First-principles data

We ran r2SCAN on the P_{N} defect in rock-salt zirconium nitride (Fm-3m) (site fraction 1/16) and found that its DOS within ~0.4 eV of EF is 0.319 states/eV per atom.

We ran PBEsol on a (001)-oriented surface of SrSi2 (strontium disilicide) (P4_332) (9.7 Å thick layer) and found that its calculated VBM–CBM gap is 0.00 eV. When bulk SrSi2 (P4332) is measured, the band gap is 0.04 eV (polycrystal, electrical transport).

We ran SevenNet-l3i5 (machine-learned potential) on FeRhSi (P-62m) and found that its Voigt–Reuss–Hill shear modulus is 45.81 GPa, its Young's modulus E in the Hill approximation is 125.7 GPa, its second-order elastic constant C11 is 252.7 GPa, its second-order elastic constant C12 is 158.9 GPa, its second-order elastic constant C13 is 143.8 GPa and its second-order elastic constant C33 is 155.8 GPa.

We ran MACE-MPA-0 (machine-learned potential) on the I_{Cl} defect in ordered AcOBr0.5Cl0.5 (P4mm) (site fraction 1/4) and found that its substitution energy is 1.28 eV.

When NbV2WSi8 (Pmmm) is calculated with PBE, the cell parameter a is 3.197 Å, the length of lattice vector b is 6.414 Å and the lattice constant c is 7.923 Å.

We ran vdW-DF-C09 on a (100)-oriented surface of InScO3 (C2/m) (11.6 Å thick layer) and found that its ionization potential (IP) is 6.08 eV.

When a 2D sheet of VPtSe2Te2 (Cm) (1 monolayer) is calculated with PBE+D3(BJ), the net magnetic moment μ is 0.14 Bohr magnetons per atom.

When Sb2S3 (antimony trisulfide) (R-3m) is calculated with rev-vdW-DF2, the cell parameter a is 3.911 Å and the lattice constant c is 27.53 Å.

We ran PBE on a (100)-oriented surface of ordered Cs0.5Li0.5Br (P4/nmm) (10.5 Å thick layer) and found that its nearest-neighbor distance averaged over all atoms is 2.791 Å, its slab thickness between the outermost nuclei is 8.198 Å and its smallest interatomic separation is 2.447 Å.

When a (001)-oriented surface of rock-salt lead selenide (12.2 Å thick layer) is calculated with HSE03, the calculated smallest direct gap is 1.199 eV. In experiments on bulk PbSe (rocksalt, Fm-3m), the smallest direct gap is 0.29 eV (300 K, direct).

When Bi substituting for Si in 3C-SiC (F-43m) (1 in 16) is calculated with PBE+D3(BJ) (remark: doubtful: it includes the strain energy of another functional's geometry), the substitution energy is 6.00 eV.

We ran SCAN on FeW3 (Fm-3m) (remark: doubtful: it includes the strain energy of another functional's geometry) and found that its enthalpy of formation is 0.16 eV atom⁻¹.

When a (11-20)-oriented surface of GaAl2N3 (P3m1) (9.4 Å thick layer) is calculated with HSE06@PBE, the EA is 3.07 eV.

When the V_{Li} (q = 0) defect in LiAu2 (P-3m1) (+1.2% biaxial strain in the (0001) plane (cubic {111}), 27-atom supercell) is calculated with r2SCAN+SOC (remark: doubtful), the DOS within ~0.4 eV of EF is 0.218 states/eV per atom.

When the Pd_{Co} defect in TaMoCo2 (Cmmm) (6.25% Pd doping) is calculated with PBEsol, the DOS within ~0.4 eV of EF is 0.940 states/eV per atom.

When a (100)-oriented surface of ordered Si1.5Ge0.5C (Imm2) (4.9 Å thick layer) is calculated with MACE-MPA-0 (machine-learned potential), the surface energy γ is 1.32 J/m^2.

We ran MACE-MPA-0 (machine-learned potential) on a neutral Ga vacancy in Cu2GaScO4 (P-3m1) (32-atom cell, from the pure elements) and found that its ΔEf is 5.97 eV.

We ran SevenNet-0 (machine-learned potential) on M'-type yttrium tantalate and found that its enthalpy of formation is -3.30 eV atom⁻¹. As measured, YTaO4 (P2/c) has a formation enthalpy of -2067 kJ/mol (M' monoclinic, powder, 298 K, oxide melt solution calorimetry with literature oxide enthalpies).

When a (110)-oriented surface of TiSnS4 (Imma) (10.0 Å thick layer) is calculated with PBEsol, the nearest-neighbor distance averaged over all atoms is 2.374 Å, the slab thickness between the outermost nuclei is 8.295 Å and the smallest interatomic separation is 2.274 Å.

We ran PBE on the Al_{P} (q = 0) defect in ordered AlP0.5As0.5 (P-4m2) (simulation box of 32 atoms) and found that its average outward displacement of the defect's nearest neighbors is 0.144 Å and its maximum change in position of a host atom is 0.232 Å.

When FePtNi2 (Imma) is calculated with PBEsol, the DOS within ~0.2 eV of EF is 0.853 states/eV per atom, the electron spin polarization in an energy window around EF is -59.75 % and the maximum atom-resolved spin moment is 2.932 μB.

When a (001)-oriented surface of MnP-type iridium monosilicide (Pnma) (6.3 Å thick layer) is calculated with r2SCAN, the calculated VBM–CBM gap is 0.00 eV.

When a (10-10)-oriented surface of MoRe (R-3m) (5.6 Å thick layer) is calculated with PBE, the DOS within ~0.2 eV of EF is 1.288 states/eV per atom.

We ran MACE-MPA-0 (machine-learned potential) on the (110) surface of ThSiO4 (I41/amd) (5.0 Å film) and found that its surface energy γ is 1.11 J/m^2.